## V8Mo4Cr(001) surface in C2/m, 9.1 Å film
HSE03 results
density of states within about 0.2 eV of the Fermi level: 0.752 states/eV per atom

## HfPd2P2 in P-3m1, neutral Hf on the P site, 30-atom cell, from the pure elements
DFT-LDA results
remark: doubtful: it includes the strain energy of another functional's geometry
formation energy: 1.85 eV

## Sn4GeSe5 in I4, Pb substituting for Ge, 1 in 4
DFT (PBEsol) results
substitution energy: -0.63 eV

## AgMnInTe3 in P1, neutral vacant Ag site, 36-atom cell
DFT (PBEsol) results
remark: doubtful
net spin moment of the cell: 0.158 μB
largest spin moment on one atom: 4.154 μB

## scandium orthoaluminate perovskite(100) surface, 7.8 Å film
HISS results
ionization energy: 8.11 eV

## lithium gallium oxide (LiGaO2) in I-42d, (110) surface plane, 6.3 Å film
HSE06 hybrid DFT results
mean distance to the nearest neighbour: 1.806 Å
distance between the film's outermost nuclei: 4.891 Å
shortest distance between two atoms: 1.724 Å

## Pd3AgCu2 in P-3m1
DFT (PBEsol) results
lowest optical phonon at the zone centre (negative if imaginary): 51.84 cm⁻¹

## ZrTiN in Pmmn, P-for-N substitution, 1 in 8
MS-B86bl results
remark: doubtful: it includes the strain energy of another functional's geometry
substitution energy: 2.34 eV

## Ba2Pt3Ga in Pmm2, Ge substituting for Ga, 1 in 4
BEEF-vdW results
density of states within about 0.4 eV of the Fermi level: 0.501 states/eV per atom

## UBi2O6 in P-3m1
r2SCAN meta-GGA results
theoretical smallest direct gap: 1.885 eV

## wurtzite CdSe in P63mc, Ti substituting for Cd, 25% Ti
r2SCAN meta-GGA results
lattice constant a: 4.327 Å
lattice constant c: 7.019 Å
mean distance from the doped site to its 4 nearest neighbours: 2.606 Å
change in volume per atom: -1.407 %

## Ti5Ge(010) surface in Cmmm, 19.1 Å film
r2SCAN meta-GGA results
surface energy: 2.20 J/m2

## NiCu8(001) surface in I4/mmm, 3.6 Å film
r2SCAN+rVV10 results
density of states within about 0.2 eV of the Fermi level: 0.452 states/eV per atom

## 2H-copper(I) aluminate in P6_3/mmc, As-for-O substitution, 1 in 16
r2SCAN meta-GGA results
net spin moment of the cell: 1 μB
largest spin moment on one atom: 0.205 μB

## PtSeTe in P3m1, neutral vacant Te site (site 4 of 4), 36-atom cell, from the pure elements
rVV10 results
formation energy: 1.50 eV

## Mg3Nb6O11 in P-3m1
HSE06 hybrid DFT results
theoretical widest gap near the Fermi level: 1.234 eV
theoretical gap between filled and empty levels: 1.234 eV

## TiVO4 in Pnc2, neutral vacant O site (next to 1 Ti and 2 V), 24-atom cell
vdW-DF2 results
density of states within about 0.4 eV of the Fermi level: 0.414 states/eV per atom
spin polarisation near the Fermi level: 88.39 %
net spin moment of the cell: 6 μB
largest spin moment on one atom: 1.371 μB

## rock-salt tantalum monocarbide in Fm-3m, Zr-for-Ta substitution, 1 in 27
HSE06 hybrid DFT results
remark: doubtful: the cell isn't fully relaxed
substitution energy: -0.74 eV

## MoNCl3 in P-1, sheet, 2 layers
r2SCAN+rVV10 results
ionization energy: 8.00 eV

## holmium vanadate (HoVO4) in I4_1/a
HSE06 hybrid DFT results
remark: doubtful: the gap is so narrow that the bands may be crossed or inverted
theoretical band gap: 0.12 eV
experiment: HoVO4 (I41/amd): band gap 3.79 eV (optical absorption)

## V4Mo5(110) surface in C2/m, 3.7 Å film
r2SCAN meta-GGA results
work function: 4.18 eV

## TiMnSb(11-20) surface in P6_3/mmc, 4.5 Å film
DFT (PBEsol) results
remark: doubtful
surface energy: 1.04 J/m2

## FrRbCu2Te2(010) surface in Cm, 6.5 Å film
r2SCAN meta-GGA results
surface energy: 0.31 J/m2

## WPt5(10-10) surface in R32, 8.3 Å film
DFT (PBEsol) results
work function: 5.15 eV

## MgTiCu4In2 in P4/mmm, Pd-for-Cu substitution, 1 in 16
HSE06 hybrid DFT results
density of states within about 0.4 eV of the Fermi level: 0.278 states/eV per atom

## Sc3Pd2Al3Si(10-10) surface in P-62m, 18.4 Å film
BLYP results
density of states within about 0.2 eV of the Fermi level: 0.522 states/eV per atom

## Zn4B6O13 in I-43m
HSE06 hybrid DFT results
theoretical widest gap near the Fermi level: 5.444 eV
theoretical gap between filled and empty levels: 5.444 eV
experiment: band gap 5.71 eV (UV cutoff edge in transmission)

## Zn6SSe2Te3 in Cm, Sb substituting for Se (site 2 of 2), 1 in 4
r2SCAN meta-GGA results
lattice constant a: 21.80 Å
lattice constant b: 4.169 Å
lattice constant c: 7.122 Å
mean distance from the doped site to its 4 nearest neighbours: 2.599 Å
change in volume per atom: 1.481 %

## MnZnCr3AlSe8 in R3m
HSE06 hybrid DFT results
theoretical band gap: 1.27 eV

## CoAl5(10-10) surface in P-3m1, 12.1 Å film
DFT (PBEsol) results
net magnetic moment: 0.07 μB/atom

## Cs2RbInI4 in P2/m, S-for-I substitution (next to 3 Cs, 1 In and 2 Rb), 1 in 16
HSE06 hybrid DFT results
substitution energy: 1.68 eV

## RuIrCo3 in Imm2, (010) surface, 3.5 Å film
BEEF-vdW results
remark: doubtful: it includes the strain energy of another functional's geometry
surface energy: 2.54 J/m2